## anti-Ruddlesden-Popper Ca<sub>4</sub>Sb<sub>2</sub>O (space group I4/mmm), fixed Ca<sub>4</sub>Bi<sub>2</sub>O cell
PET-OMAD-S (machine-learned potential) results
remark: without LO-TO splitting
highest phonon wavenumber at q = 0 (without LO–TO splitting): 318 1/cm

## Cl2 Cu1 Li1 (space group R-3m), pressure: 9 GPa
DFT (PBE) results
atomic volume: 14.7 Å3/atom

## Ga1 Li1 Mg6 O8 (space group P4/mmm), uniaxial [110] strain of +2%, laterally clamped
vdW-DF-cx results
CBM effective mass: 0.42 m_e

## Sn5C3Ge2 (space group P3m1)
PET-MAD-S 1.6 (machine-learned potential) results
VRH shear modulus G: 21.95 GPa
Young's modulus (Voigt–Reuss–Hill average): 56.74 GPa
c<sub>11</sub>: 113.6 GPa
c<sub>12</sub>: 54.84 GPa
c<sub>13</sub>: 18.16 GPa
c<sub>33</sub>: 50.95 GPa

## 2H-MoTe2 (space group P63/mmc), +2% biaxial strain in the (0001) plane
DFT-LDA results
strain energy: 9.267 meV per atom
⟨σ<sub>∥</sub>⟩ (tension positive): 3.132 GPa

## Mg1 Mn4 O8 (space group R-3m), FM state
r2SCAN meta-GGA results
magnetic moment: 0.93 μ_B/atom

## tin(IV) fluoride (space group I4/mmm), +1.6% (001) biaxial strain
r2SCAN+D3(BJ) results
strain energy: 5.083 meV per atom
⟨σ<sub>∥</sub>⟩ (tension positive): 4.671 GPa

## SrSi2 (space group P4132), -4.5% biaxial strain in the (111) plane, other dimensions held
r2SCAN meta-GGA results
average nearest-neighbor distance ⟨d<sub>NN</sub>⟩: 2.580 Å
minimum first-shell distance around Sr: 3.107 Å
longest Sr–neighbour distance in the first coordination sphere: 3.370 Å

## clinoenstatite-type magnesium metagermanate
PBE0@PBE results
computed lowest direct band-gap energy E<sub>dir</sub>: 5.425 eV
experimental value: MgGeO3 (Pbca): optical gap 5.68 eV (polycrystal, 295 K, diffuse reflectance)

## NbWO4 (space group Cmmm), -2.4% biaxial strain in the (100) plane
PET-MAD-S 1.6 (machine-learned potential) results
atomic volume: 10.9 Å3/atom

## K6 Nb1 Se16 Ta1 (space group C2), -1% (001) biaxial strain
HSE06@PBE results
computed energy gap: 1.59 eV

## ordered W<sub>0.5</sub>Mo<sub>0.5</sub>N (space group P6<sub>3</sub>/mmc), -0.8% (0001) biaxial strain
DFT (PBE) results
electronic DOS in a window of about ±0.2 eV centered on the Fermi energy: 0.354 states/eV per atom
strain energy: 3.289 meV per atom
⟨σ<sub>∥</sub>⟩ (tension positive): -6.074 GPa

## Bi8 Te9 (space group R-3m)
PET-MAD-S 1.6+D3(BJ) (machine-learned potential) results
atomic volume: 34.9 Å3/atom
experimental value: volume 34.02 Å³/atom (diffraction)

## Ag1 As3 Cu4 S4 (space group Pm), (001) biaxial strain, ε<sub>∥</sub> = +1.5%, ε<sub>⊥</sub> = 0
PET-MAD-S 1.6 (machine-learned potential) results
strain energy: 4.022 meV per atom
⟨σ<sub>∥</sub>⟩ (tension positive): 2.152 GPa

## Ba2 Hf1 O6 Pb1 (space group P4/mmm), pressure: 8 GPa
PW91 results
computed energy gap: 0.34 eV

## Al6 As3 P1 Sb2 (space group Cm), pressure: 2 GPa
DFT (PBE) results
remark: doubtful
hole effective mass m<sub>h</sub>* harmonically averaged over directions: 0.347 m_e